Fe13Co2Ir in No. 123 / r2SCAN meta-GGA / elastic tensor component C13 154.5 GPa / elastic tensor component C33 276.8 GPa / elastic tensor component C44 118.9 GPa / maximum site-projected spin moment 2.888 μ_B / mixing enthalpy with respect to P4/mmm Fe13Ir3 and P4/mmm Fe13Co3 1.854 meV per atom / Poisson's ratio from the Hill-averaged bulk and shear moduli 0.299
Hf2TaSSe5 in P3m1, neutral S-on-Se antisite (site 5 of 5), 36-atom cell / r2SCAN+D3(BJ)-ATM / average DOS within approximately ±0.4 eV of the Fermi level 0.253 states/eV per atom
HfTiTe4 in Imma, (110) surface, 5.5 Å film / DFT (PBEsol) / valence band maximum below the vacuum level 4.96 eV
KNi2Te2 in Fmmm / DFT-LDA / average DOS within approximately ±0.4 eV of the Fermi level 1.006 states/eV per atom
MnNi2Ga3 in No. 123, (101) slab, t_film = 10.5 Å / DFT (PBEsol) / total magnetic moment per atom 0.35 μB/atom
chalcopyrite zinc silicon diarsenide / DFT (PBEsol) / elastic tensor component C44 57.84 GPa / Poisson's ratio from the Hill-averaged bulk and shear moduli 0.254 / polycrystalline longitudinal sound velocity 5.330 km/s / vt (polycrystal) 3.059 km/s / Debye characteristic temperature from elastic data 364.5 K; vs experimental value: Debye temperature = 347 K (calorimetric, specific heat)
MgCdSTe in No. 24, neutral vacancy on the Mg sublattice (V_Mg), simulation box of 32 atoms / r2SCAN meta-GGA (remark: doubtful) / net spin magnetisation per cell 0.373 μ_B / maximum site-projected spin moment 0.127 μ_B
MgTl2SnTe4 in No. 121, substitutional Al impurity at the Sn site (Al_Sn), 1/4 substitution / PET-MAD-S 1.6 (machine-learned potential) / ΔE_sub -0.72 eV
MnFe6Ge in P-6m2, Zn substituting for Fe (site 2 of 2), 1 in 18 / PET-OMat-S (machine-learned potential) / ΔE_sub 0.38 eV
layered perovskite SRO214, substitutional Sc impurity at the Sr site (Sc_Sr), 1/10 substitution / vdW-DF3-opt1 (remark: doubtful: it includes the strain energy of another functional's geometry) / ΔE_sub -0.37 eV
ScHf2Zr3N6 in No. 12 / HSE06 hybrid DFT / calculated band-gap energy 0.00 eV
La2CoSi in No. 160, (11-20) slab, t_film = 10.1 Å / DFT-LDA / vacuum work function 3.18 eV
high-pressure clinoenstatite (magnesium metasilicate), substitutional Fe impurity at the Si site (Fe_Si), 12.5% Fe doping / optPBE-vdW / net spin magnetisation per cell 3.999 μ_B / maximum site-projected spin moment 3.028 μ_B
La2W2O9 in P-1, Ta substituting for La (site 1 of 2), 1 in 4 / DSH / calculated largest energy gap near the Fermi level 4.385 eV / calculated energy gap between occupied and unoccupied states 1.231 eV
TiMo6 in No. 69 / DFT (PBEsol) / Debye characteristic temperature from elastic data 442.6 K
Ti5Mo3C2N2 in No. 5, neutral vacancy on the N sublattice (V_N), 36-atom supercell, elemental reference states / r2SCAN meta-GGA / defect formation energy 3.79 eV
SnGe6Si in No. 82 / PBEsol0+SOC / calculated largest energy gap near the Fermi level 1.226 eV / calculated energy gap between occupied and unoccupied states 1.226 eV
IrPtNi2Al4 in No. 107, (100) slab, t_film = 8.1 Å / DFT (PBEsol) / average DOS within approximately ±0.2 eV of the Fermi level 0.388 states/eV per atom
RhPt4 in I4/m / vdW-DF2 / volume 17.0 Å³ per atom
Ti2CO in No. 141, (110) slab, t_film = 7.5 Å / vdW-DF2 / vacuum work function 3.17 eV
chalcopyrite InGaSb2, (110) slab, t_film = 6.7 Å / HSE03 / electron affinity χ 4.34 eV
Mg3Au2Ag2 in No. 166, (10-11) slab, t_film = 11.7 Å / TASK / calculated band-gap energy 0.00 eV
Mg3CdZn2Se6 in No. 8, neutral Cd on the Zn site (Cd_Zn) (site 2 of 2), 36-atom supercell, elemental reference states / r2SCAN+D3(BJ)-ATM / defect formation energy 0.12 eV
Mo3VS6Se2 in No. 187, neutral vacancy on the Se sublattice (v_Se), 36-atom supercell, elemental reference states / r2SCAN meta-GGA (remark: doubtful: it includes the strain energy of another functional's geometry) / defect formation energy 1.23 eV
Zr2Co2Sn in Cmmm / DFT (PBEsol) / average DOS within approximately ±0.2 eV of the Fermi level 0.909 states/eV per atom / Hill shear modulus 49.95 GPa / Young's modulus (Voigt–Reuss–Hill average) 133.1 GPa / Poisson's ratio from the Hill-averaged bulk and shear moduli 0.332 / polycrystalline longitudinal sound velocity 4.930 km/s / vt (polycrystal) 2.471 km/s
Cd5HgS3Se3 in No. 156, substitutional Mn impurity at the Cd site (Mn_Cd) (site 1 of 5), 1/15 substitution / N12 (remark: doubtful: it includes the strain energy of another functional's geometry) / ΔE_sub 0.83 eV
Sr4PbS5 in No. 139, (100) slab, t_film = 4.2 Å / HISS / calculated minimum direct band gap 3.355 eV
ScHfRhCo in No. 216, (110) slab, t_film = 6.7 Å / r2SCAN meta-GGA (remark: doubtful) / average DOS within approximately ±0.2 eV of the Fermi level 0.591 states/eV per atom
tetragonal strontium titanium trioxide in No. 140, substitutional Ce impurity at the Ti site (Ce_Ti), 1/8 substitution / HSE06 hybrid DFT / calculated largest energy gap near the Fermi level 3.495 eV / calculated energy gap between occupied and unoccupied states 3.495 eV; vs experimental value: undoped SrTiO3 (perovskite, I4/mcm): band gap = 3.22 eV (single crystal, 8 K, photoluminescence)
CaCu4P2 in P42/mnm, (001) surface, 5.6 Å film / SOGGA / vacuum work function 4.15 eV
InGaSe2 in No. 156, 2D sheet, 3L / rev-vdW-DF2 / electron effective mass m* 0.13 m₀
Ta5Te2 in No. 139 / rMS-RPBEl / average DOS within approximately ±0.2 eV of the Fermi level 0.743 states/eV per atom